DFT results

[r2SCAN+rVV10] Sr2CoO2Br2 [I4/mmm]: shear modulus = 34 GPa, Young's modulus = 83 GPa
[DFT-PBE] CsTl4F5 [I4/mmm]: volume = 25.1 Å³ per atom
[DFT (r2SCAN)] LiFe6P4 [P-6m2]: size of the spin polarisation at Fermi level = 6 %
[hybrid DFT (HSE06)] SrSm2BeO5 [C2221]: energy of formation = -3.19 eV per atom
[DFT (r2SCAN)] SrCa2MoO6 [R3]: energy of formation = -2.91 eV per atom
[DFT (r2SCAN)] ordered Hf0.5Ti0.5O2 [P2/c]: energy of formation = -3.54 eV per atom [measured: HfTiO4 (orthorhombic alpha-PbO2 type, disordered, Pbcn): formation enthalpy -2034 kJ/mol (powder, 298 K, oxide-melt solution calorimetry with tabulated oxide enthalpies)]
[hybrid DFT (HSE06)] Nb3Br8 [P3m1]: calculated band gap = 1.18 eV [measured: Nb3Br8 (layer-dimerized low-temperature phase, R-3m): optical gap 0.37 eV (single crystal, FTIR transmission spectroscopy)]
[DFT (r2SCAN)] LuWO4Cl [P-1]: density = 6.41 g/cm³, energy above competing phases = -20 meV/atom, cohesive energy = 6.33 eV/atom
[DFT (r2SCAN)] SrCu2O2 [I41/amd]: density = 5.61 g/cm³, cohesive energy = 4.58 eV/atom [measured: density 5.54 g/cm³ (single crystal, X-ray density, X-ray diffraction)]
[DFT (r2SCAN)] Ag2S [Cmcm]: electronic permittivity by r2SCAN = 9.06
[DFT-PBE] Ti2NbCu [P4/mmm]: net moment = 0.00 μB per atom
[r2SCAN+U] Ba6Ni2O9 [R-3]: largest atomic moment = 1.85 μB, magnetisation = 0.00 T, lead of parallel spins over the best other order = -4 meV per magnetic atom
[r2SCAN+U] Rb2NiFeO4 [I-4]: net moment = 0.25 μB per atom
[r2SCAN+rVV10] RbBBrF3 [Pmn21]: net moment = 0.00 μB per atom
[PBEsol+U+V (U and V by linear response)] Rb2CrVCl6 [C2/m], element: V: largest moment of an atom by PBEsol+U+V = 3.46 μB
[DFT-PBE] Mn2BiSb [P-6m2], transition: Curie: energy of disordered spins above the order = 118 meV per spin, share of their size that disordered spins keep = 98 %, change of pressure as the spins disorder = -0.1 GPa